{"formula": "stannite Cu₂CdSiTe₄", "sg": "#121", "case": "+3% biaxial strain in the (110) plane", "xc": "DFT (r2SCAN)", "unit cell dimension a [Å]": 6.178, "unit cell dimension c [Å]": 12.21, "calculated density [g/cc]": 5.550, "⟨dNN⟩ [Å]": 2.620, "smallest first-neighbour distance of copper [Å]": 2.601, "first-shell Cu bond distance (max.) [Å]": 2.625, "observed": "unstrained Cu2CdSiTe4 (tetragonal, I-42m): a = 6.11 Å, density 5.8811 g/cm³ (calculated from X-ray cell)"}
{"formula": "TaNbAsP", "sg": "#7", "xc": "r2SCAN+SOC", "mean atomic volume [Å³/atom]": 16.6}
{"formula": "rhombohedral PbZrO3", "sg": "R3m", "xc": "HSE12s", "calculated Eg^dir [eV]": 4.327}
{"formula": "SnGeO4", "sg": "Cmmm", "case": "+3% biaxial strain in the (001) plane, other dimensions held", "xc": "r2SCAN+D3(BJ)", "calculated band gap Eg [eV]": 1.16}
{"formula": "Ga2Y3N5", "sg": "R3m", "xc": "rMS-RPBEl", "calculated band gap Eg [eV]": 1.04}
{"formula": "GaAl2PAs2", "sg": "P3m1", "case": "+2.4% biaxial strain in the (0001) plane", "xc": "ωB97X", "calculated Eg^dir [eV]": 6.226, "E_strain [meV/atom]": 14.14, "average in-plane stress (tensile positive) [GPa]": 4.466}
{"formula": "W₃Ir", "sg": "#223", "xc": "optB88-vdW", "remark": "without LO-TO splitting", "highest-frequency Γ mode without LO–TO splitting [1/cm]": 230}
{"formula": "ZrPt₃S₄Se₄", "sg": "#156", "xc": "HSE06+D3(BJ)", "ΔEf [eV/atom]": -0.72}
{"formula": "2H-MoTe2", "sg": "P63/mmc", "case": "-1.5% uniaxial strain along [0001]", "xc": "mBEEF", "calculated band gap Eg [eV]": 0.90, "observed": "unstrained MoTe2 (P63/mmc): band gap 1.0 eV (indirect, bulk)"}
{"formula": "Ta₂NbRu", "sg": "#225", "xc": "DFT (r2SCAN)", "calculated density [g/cc]": 13.93, "⟨dNN⟩ [Å]": 2.781, "unit cell dimension a [Å]": 6.423, "average distance from the Ru site to its 8 nearest neighbors [Å]": 2.781}
{"formula": "Y3Zn2Si", "sg": "P4/mmm", "xc": "DFT-PBEsol", "bulk modulus B0 [GPa]": 72}
{"formula": "wurtzite BP", "sg": "#186", "case": "-3.6% uniaxial strain along [0001], other dimensions held", "xc": "hybrid DFT (HSE06)", "calculated Eg^dir [eV]": 3.452, "observed": "BP (F-43m): smallest direct gap 4.25 eV (film, photo- and electroreflectance)"}
{"formula": "KLaPbF6", "sg": "P3", "xc": "DFT (LDA)", "remark": "doubtful: it includes the strain energy of another functional's geometry", "ΔEf [eV/atom]": -3.47}
{"formula": "Sc₂IrGa", "sg": "#225", "xc": "DFT-PBEsol", "density of states N(E) averaged over approximately EF ± 0.2 eV [states/eV per atom]": 0.459, "average Fermi velocity [10⁵ m/s]": 4.932, "polycrystalline shear modulus in the Voigt-Reuss-Hill approximation [GPa]": 50.75, "E_Hill [GPa]": 134.8, "c11 [GPa]": 176.7, "c12 [GPa]": 107.8}
{"formula": "TaNbCN", "sg": "#51", "xc": "PBEsol+DMFT", "largest local d moment surviving at long times in the paramagnet [μ_B]": 0.058, "largest instantaneous d-shell magnetic moment [μ_B]": 1.639, "quasiparticle mass renormalization": 1.039}
{"formula": "SnSiS₂Te₂", "sg": "#4", "xc": "DFT (LDA)", "remark": "doubtful: it includes the strain energy of another functional's geometry", "ΔEf [eV/atom]": -0.25}
{"formula": "PtS", "sg": "P42/m", "case": "-1.5% uniaxial strain along [110]", "xc": "DFT (r2SCAN)", "E_strain [meV/atom]": 1.914, "stress along the uniaxial loading direction (positive for tension) [GPa]": -2.356}
{"formula": "Au₂PdInSb", "sg": "#156", "xc": "SG4", "ΔEf [eV/atom]": -0.09}
{"formula": "AgInSeTe", "sg": "#24", "xc": "DFT (r2SCAN)", "lowest zone-center optical phonon frequency (negative if imaginary) [1/cm]": 24.40, "direction-averaged lattice contribution to the thermal conductivity at room temperature [W m-1 K-1]": 1.093, "mean phonon thermal conductivity κph at room temperature, excluding phonon-isotope scattering [W m-1 K-1]": 1.095}
{"formula": "CaGa₂S₃Se", "sg": "#1", "xc": "r2SCANh", "mean atomic volume [Å³/atom]": 24.3}
{"formula": "SrCaHf2N4", "sg": "P4mm", "xc": "r2SCAN0", "mean atomic volume [Å³/atom]": 16.1}
{"formula": "AgBiO2", "sg": "C2/m", "xc": "DFT-PBEsol", "total (electronic + ionic) dielectric constant": 22.9}
{"formula": "Y₃Sc₂InN₆", "sg": "#123", "xc": "PET-MAD-S 1.6 (machine-learned potential)", "remark": "without LO-TO splitting", "highest-frequency Γ mode without LO–TO splitting [1/cm]": 623}
{"formula": "triclinic CaGe₂O₅", "xc": "PET-OMat-S (machine-learned potential)", "lowest zone-center optical phonon frequency (negative if imaginary) [1/cm]": 94.97}
{"formula": "Pb₂MgSSe₂", "sg": "#44", "case": "+1.5% uniaxial strain along [100], other dimensions held", "xc": "M11", "calculated Eg^dir [eV]": 5.967}
{"formula": "BaSrAgBi", "sg": "F-43m", "case": "+3% biaxial strain in the (111) plane", "xc": "hybrid DFT (HSE06)", "mean atomic volume [Å³/atom]": 36.7}
{"formula": "Ga₃P₂Sb", "sg": "#8", "xc": "r2SCAN+SOC", "calculated band gap Eg [eV]": 0.23, "observed": "Ga3P2Sb (alloy, F-43m): band gap 1.7 eV (film, spectroscopic ellipsometry)"}
{"formula": "BaO₂", "sg": "#12", "xc": "HSE06+BSE", "Eb (lowest direct exciton) [eV]": 1.248}
{"formula": "Ti₃Al", "sg": "#139", "xc": "TM", "remark": "doubtful: it includes the strain energy of another functional's geometry", "total energy with respect to the P63/mmc structure [meV/atom]": 31.12}
{"formula": "CdHgZn₂Se₄", "sg": "#8", "case": "+2% uniaxial strain along [100], other dimensions held", "xc": "HLE17", "calculated band gap Eg [eV]": 1.07}
{"formula": "ScGa2N3", "sg": "Imm2", "xc": "vdW-DF-C09", "calculated band gap Eg [eV]": 2.41}
{"formula": "Zr2RuSi2", "sg": "P4/mbm", "xc": "hybrid DFT (HSE06)", "remark": "doubtful: it includes the strain energy of another functional's geometry", "ΔEf [eV/atom]": -1.06}